[hybrid DFT (HSE06)] BaTiF6 [R-3m]: computed minimum direct band gap = 6.84 eV
[DFT (r2SCAN)] ordered ScMg0.5Hg0.5 [Fm-3m], (110) facet: work function = 3.92 eV
[DFT (LDA)] Ni2SnSe3 [P-3m1]: crystal density = 7.38 g cm⁻³, decomposition energy ΔE_d (compound minus competing phases) = 27 meV/atom, N(E_F) = 0.68 per eV per atom
[DFT (r2SCAN)] Zr2TaSi2 [P4/mbm], (211) facet: γ_surf = 2.24 J/m^2
[DFT (r2SCAN)] NiSn(BO3)2 [R-3]: crystal density = 5.19 g cm⁻³, decomposition energy ΔE_d (compound minus competing phases) = -26 meV/atom, energy of cohesion = 5.84 eV atom⁻¹
[B3LYP] YAl26P27 [F-43m]: computed E_g (with SOC) = 2.96 eV, crystal density = 2.34 g cm⁻³, decomposition energy ΔE_d (compound minus competing phases) = 39 meV/atom
[hybrid DFT (HSE06)] β-KBiS2: computed band gap E_g = 2.14 eV [observed: band gap 1.55 eV (powder, diffuse reflectance)]
[DFT (r2SCAN)] FeSi4P4 [P1]: atomic volume = 15.9 Å^3/atom
[DFT (r2SCAN)] CaSiTeO6 [P312]: magnetic moment = 0.00 μB per atom
[r²SCANh] RbPrTe4 [P4/nbm] (remark: 4f moments left out): magnetic moment = 0.00 μB per atom
[r²SCAN+rVV10] La4Rh3 [I-43d]: shear elastic modulus = 19 GPa, elastic modulus = 52 GPa
[r²SCAN+rVV10] Mg4O3(OH)2 [P-3m1]: shear elastic modulus = 80 GPa, elastic modulus = 191 GPa
[r²SCAN+rVV10] MgZn2-type YRu2: magnetic moment = 0.04 μB per atom
[DFT (PBEsol)] ordered CdSe0.5S0.5 [P-4m2]: formation energy from the elements = -0.60 eV atom⁻¹
[DFT (r2SCAN)] Zr3ON [R-3]: elongation ratio of the Wulff shape = 1, Wulff shape flatness = 1, average surface energy of the equilibrium crystal shape = 1.844 J/m^2, formation energy ΔE_f for a 5 nm crystallite = -1.743 eV atom⁻¹, Wulff shape sphericity Ψ = 0.95
[the study of adsorption in HSE06+D4 (starting from r²SCAN's structures)] LiCuO [I4/mmm], (001) facet: energy of adsorption of CO from the D4-corrected HSE06 hybrid functional = -0.38 eV